{"formula": "trigonal VPt₂Se₅Te", "sg": "P3m1", "xc": "rVV10", "calculated band gap [eV]": 0.00}
{"formula": "tetragonal CaAg₂S₄", "sg": "I4₁/a", "xc": "r2SCAN", "remark": "doubtful: the gap is so narrow that the bands may be crossed or inverted", "calculated band gap [eV]": 0.14}
{"formula": "hexagonal Y₃MnAl₃SiGe", "sg": "P-6", "case": "FM spin arrangement", "xc": "HSE06", "calculated band gap [eV]": 0.00}
{"formula": "monoclinic GaAlBP₃", "sg": "Cm", "case": "same cell size and shape as GaAlBAs₃", "xc": "MS0", "calculated band gap [eV]": 1.66}
{"formula": "triclinic C₄H₆N₄O₃Se₂", "sg": "P-1", "case": "ε_biax = -1.6% in the (100) plane", "xc": "HISS", "calculated band gap [eV]": 4.65}
{"formula": "tetragonal ordered CuIn₀.₅Ga₀.₅Se₂", "sg": "I-4", "xc": "SOGGA", "calculated band gap [eV]": 1.20}
{"formula": "triclinic C₂₀H₁₃Br₂P", "sg": "P-1", "xc": "CAM-B3LYP", "calculated band gap [eV]": 6.60}
{"formula": "orthorhombic Mn₂CoPt", "sg": "Cmmm", "case": "same cell size and shape as Mn₂CoNi", "xc": "r2SCAN", "calculated band gap [eV]": 0.00}
{"formula": "monoclinic Ga₂Se₃S₂", "sg": "Cm", "xc": "HSE06+D3(BJ)", "calculated band gap [eV]": 1.66}
{"formula": "triclinic TeSe₃O", "sg": "P1", "case": "at 2 GPa", "xc": "RS-DDH", "calculated band gap [eV]": 1.23}
{"formula": "C5H5BO4", "sg": "P21/c", "case": "+2.4% biaxial strain in the (001) plane, other dimensions held", "xc": "HSE06+D3(BJ)", "calculated band gap [eV]": 3.79}
{"formula": "orthorhombic Mn₅Ni", "sg": "Amm2", "xc": "WC", "calculated band gap [eV]": 0.00}
{"formula": "orthorhombic Al₂B₅N₄As₃", "sg": "Imm2", "xc": "r2SCAN", "calculated band gap [eV]": 0.00}
{"formula": "Ti2NbGe2", "sg": "P4/mbm", "xc": "r2SCAN+SOC", "calculated band gap [eV]": 0.00}
{"formula": "tetragonal ordered CaMg₀.₅Hg₀.₅As₂", "sg": "I-4m2", "case": "same cell size and shape as Ba₂MgHgAs₄", "xc": "HSE06", "calculated band gap [eV]": 0.00}
{"formula": "monoclinic Mn₃Fe₉Co₂Ni", "sg": "Cm", "xc": "PBEsol+DMFT", "calculated band gap [eV]": 0.00}
{"formula": "orthorhombic KGeO₂H", "sg": "Cmcm", "xc": "DSH", "calculated band gap [eV]": 5.47}
{"formula": "tetragonal barium chromate(VI) (BaCrO₄)", "sg": "I4₁/a", "case": "at 10 GPa", "expt.": "BaCrO4 (Pnma) at ambient pressure: band gap 2.6 eV", "xc": "mTASK", "calculated band gap [eV]": 3.40}
{"formula": "hexagonal Pd₅Cu", "sg": "P-62m", "xc": "r2SCAN", "calculated band gap [eV]": 0.00}
{"formula": "monoclinic molybdenum diphosphide (MoP₂)", "sg": "C2/m", "case": "[001] axis strained uniaxially by -1.2%", "expt.": "unstrained MoP2 (orthorhombic Cmc21): band gap 0 eV (metallic, no gap)", "xc": "rev-vdW-DF2", "calculated band gap [eV]": 0.00}
{"formula": "hexagonal Ni₅Cu", "sg": "P-6m2", "case": "ε_biax = -1.5% in the (0001) plane", "xc": "HSE06", "calculated band gap [eV]": 0.00}
{"formula": "ScBN2", "sg": "R3m", "xc": "DSH", "calculated band gap [eV]": 3.94}
{"formula": "orthorhombic CuAg₄", "sg": "Immm", "xc": "r2SCAN+rVV10", "calculated band gap [eV]": 0.00}
{"formula": "USb2", "sg": "P4/nmm", "case": "+1.5% uniaxial strain along [110]", "expt.": "unstrained USb2 (P4/nmm): band gap 0 eV (a metal, no gap)", "xc": "HSE06", "calculated band gap [eV]": 0.00}